Computed values

| Compound | Symmetry | Case | observed | Functional | Result |
|---|---|---|---|---|---|
| VPtS4 | C2/m | neutral S-on-Pt antisite, 36-atom cell | - | r²SCAN+D3(BJ) | density of states within about 0.4 eV of the Fermi level 0.262 states/eV per atom; spin polarisation near the Fermi level 57.94 %; net spin moment of the cell 6.053 μB; largest spin moment on one atom 1.298 μB |
| orthorhombic Rh$_{2}$AgZn$_{3}$ | Cmmm | neutral Zn vacancy (14-fold site), 24-atom cell | - | LDA | density of states within about 0.4 eV of the Fermi level 0.372 states/eV per atom |
| trigonal ZrNb$_{3}$Al$_{2}$C$_{2}$ | P3m1 | P-for-C substitution (next to 3 Nb and 3 Zr), 1 in 8 | - | mTASK | density of states within about 0.4 eV of the Fermi level 0.350 states/eV per atom |
| tetragonal NiAgCu$_{2}$ | P4/mmm | neutral antisite Ni on the Cu sublattice, 32-atom cell | - | HSE | density of states within about 0.4 eV of the Fermi level 0.345 states/eV per atom |
| D03 Fe3Ga | Fm-3m | - | ordered moment 2.5 μB (for Fe) | HSE | density of states within about 0.4 eV of the Fermi level 0.425 states/eV per atom; spin polarisation near the Fermi level -48.77 %; largest spin moment on one atom 3.211 μB |
| tetragonal MgMoIr$_{2}$ | P4/mmm | Pt-for-Ir substitution, 1 in 16 | - | GGA-PBEsol | density of states within about 0.4 eV of the Fermi level 0.563 states/eV per atom |
| TiSi2NbC4 | P3m1 | neutral Nb vacancy, 32-atom cell | - | GGA-PBEsol | density of states within about 0.4 eV of the Fermi level 0.194 states/eV per atom |
| orthorhombic BaCu$_{2}$Al$_{3}$ | Cmcm | neutral Cu vacancy, 24-atom cell | - | HSE | density of states within about 0.4 eV of the Fermi level 0.263 states/eV per atom |